First-principles data

At the r2SCAN level, a dilute F solute in rhombohedral Ta₃C (R3̄m) shows a C-site substitutional solution enthalpy of F of -1.28 eV, an E_sol(F_C) at the solubility limit of 2.90 eV and a change in supercell volume on replacing one carbon atom with fluorine of 2.9 Å3.
According to PBEsol, Y2AlGe3 (Pnma) has a mean formation energy of a set of vacancies of 0.95 eV.
According to r2SCAN, the (100) surface of In2W3O12 (Pbcn) has a ΔE_ads of undissociated H₂ at the r²SCAN level of -0.17 eV.
According to r2SCAN, tetragonal Dy₅Au₂Sb (I4/mcm) has a mean formation energy of a set of vacancies of 1.50 eV.
At the HSE06 level, tetragonal Ba₄AgGa₅Se₁₂ (P4̄) shows a net magnetization of 0.0 μB per atom.
According to r2SCAN, the cubic BaSi₂ (110) surface (P4₃32) has a surface energy γ of 0.8 J/m2.
According to r2SCAN, tetragonal DyZnAsO (P4/nmm) has a bulk modulus B0 of 85 GPa.
According to r2SCAN, tetragonal AgGa₂AsSe₂ (I4̄m2) has a modulus of rigidity (G) of 24 GPa and a Young's modulus of 64 GPa.
According to r2SCAN, the (112) surface of AgCu2SbTe4 (I-42m) has a surface energy γ of 0.3 J/m2.
According to r2SCAN, orthorhombic Sc₄As₃S (Cmmm) has an atomic volume of 20 Å³ per atom.
According to a search for surface states (r2SCAN), In2Si2O7 (C2/m) has a calculated energy depth to which empty surface states extend into the bandgap of 0.35 eV, a calculated energy by which filled surface states extend into the bandgap of 0.28 eV and a calculated portion of the bandgap spanned by surface states of 0.63 eV.
At the r2SCAN level, Al7VSi8O28 (P1) shows an atomic volume of 11 Å³ per atom.
At the r2SCAN+rVV10 level, the rhombohedral Zr₄O (112̄6) surface (R3̄) shows a surface energy γ of 2.0 J/m2.
According to RPA, on RPBE's structures, the tetragonal Hf₂NbPb (001) surface (P4/mmm) has an E_ads^RPA(CO) of -2.73 eV.
According to HSE06+D3, tetragonal CsTaN₂ (I4̄2d) has a calculated direct band gap of 3.41 eV, a calculated band gap including spin-orbit coupling of 3.25 eV, a ρ of 6.97 g/cm³ and an energy relative to competing phases of -177 meV per atom. As measured, CsTaN2 (Fd-3m) has a band gap of 2.2 eV (powder, diffuse reflectance).
At the r2SCAN level, triclinic CoAl₇Si₈O₂₈ (P1) shows an atomic volume of 11 Å³ per atom.
According to r2SCAN+rVV10, the tetragonal CuCr₂O₄ (103) surface (I4₁/amd) (remark: may be polar) has a surface energy γ of 1.7 J/m2.
At the r2SCAN level, orthorhombic ZrSn₂O₆ (Pbcn) shows a STH binding energy of 0.694 eV and a depth of the in-gap state of the self-trapped hole of 1.92 eV.
According to HSE06, triclinic Ba₃Al₃N₅ (P1̄) has an atomic volume of 16 Å³ per atom.
At the r2SCAN level, the monoclinic Mg₃Nb₂O₈ (110) surface (C2/m) shows a surface energy γ of 1.1 J/m2.
At the r2SCAN level, Ta3GeC (Cmcm) shows a net magnetization of 0.0 μB per atom.
At the r2SCAN level, tetragonal Ta₃Ga (P4₂/n) shows an E_form of the lowest-energy stoichiometric antisite pair of 2.55 eV.
At the r2SCAN+rVV10 level, KF (Fm-3m) shows a net magnetization of 0.0 μB per atom.
At the r2SCAN level, the cubic NaAg₃HfS₄ (110) surface (P4̄3m) shows a surface energy γ of 0.5 J/m2.
At the an optimally tuned hybrid (PBE-based) level, GeSb4Se7 (P-3m1) shows a tuned fraction of short-range exact exchange of 19.4 % and a spread of the Wannier function used for tuning of 5.36 Å².
At the HSE06 level, tetragonal LiNiNbO₄ (P4₁22) shows a net magnetization of 0.0 μB per atom.
According to r2SCAN+rVV10, stannite Cu₂CdGeS₄ has a bulk modulus B0 of 81 GPa.
At the r2SCAN level, a neutral Cu monovacancy (VCu) in orthorhombic BaCu₂Te₂ (Pnma) (Cu-rich conditions) shows an E_f of -0.3 eV.
At the r2SCAN level, orthorhombic LaNiGe₂ (Cmcm) shows an atomic volume of 19 Å³ per atom.
According to r2SCAN+D4, monoclinic SbTeSe₄ (P2/m) has a ρ of 5.76 g/cm³, an energy relative to competing phases of 44 meV per atom and a density of states at the Fermi level of 0.40 per eV per atom.
According to r2SCAN, Nb4CoGe (P4/mcc) has a net magnetization of 0.0 μB per atom.
According to r2SCAN, orthorhombic LiMg₂Ag₂ (Cmcm) has a formation energy of -0.2 eV atom⁻¹.